LAK run on HfSnO4(110) surface [I4_1md, tetragonal], 4.8 Å thick film finished: electron affinity = 5.2 eV
AM05 run on kyanite (Al2SiO5) [P-1], neutral Si vacancy (site 1 of 2), 32-atom cell finished: net magnetic moment of the simulation cell (spin only) = 4 μ_B, maximum spin magnetic moment on a single atom = 0.740 μ_B
PBE+D3(BJ) run on InGa2Al2As5(010) surface [Cm, monoclinic], 8.2 Å thick film finished: ionisation energy = 5.1 eV
MACE-MPA-0 (machine-learned potential) run on CoCu [P-6m2, hexagonal] finished: Voigt–Reuss–Hill shear modulus = 59.22 GPa, VRH Young's modulus = 158.4 GPa, C11 = 278.5 GPa, C12 = 175.1 GPa, C13 = 74.31 GPa, C33 = 273.1 GPa
PBEsol run on hcp Cu [P63/mmc], neutral H interstitial, 36-atom cell finished: maximum atomic displacement in the host lattice = 0.039 Å
PBEsol run on LiAlO2 [P41212], Cd substituting for Li, 25% Cd finished: lattice parameter a = 5.312 Å, length of lattice vector c = 6.543 Å, mean dopant-site bond length (CN = 4) = 2.336 Å, volumetric strain based on volume per atom = 10.00 %
PET-OMat-S (machine-learned potential) run on C40 TaSi2(0001) surface [P6_222, hexagonal], 10.9 Å thick film finished: surface energy σ = 2.0 J m⁻²
EAM (force field) run on TaW2 [Fmmm], (001) surface, 6.8 Å film finished: surface energy σ = 2.5 J m⁻²
SevenNet-l3i5 (machine-learned potential) run on orthorhombic perovskite SrZrO3 [Pnma, orthorhombic] finished: average volume per atom = 14 Å3/atom [experiment: volume 13.79 Å³/atom (diffraction)]
LDA run on Cr, slab cut parallel to the (111) plane, about 7 Å thick, with vanadium in place of the outermost chromium finished: vacuum work function = 4.0 eV
PBEsol run on CoPtSi2 [P2_1, monoclinic] finished: formation enthalpy = -0.5 eV atom⁻¹
LDA run on yuanjiangite (AuSn), Cu at the Au position, doped with 25% copper finished: lattice parameter a = 4.249 Å, length of lattice vector c = 5.346 Å, mean dopant-site bond length (CN = 8) = 2.679 Å, volumetric strain based on volume per atom = -5.138 %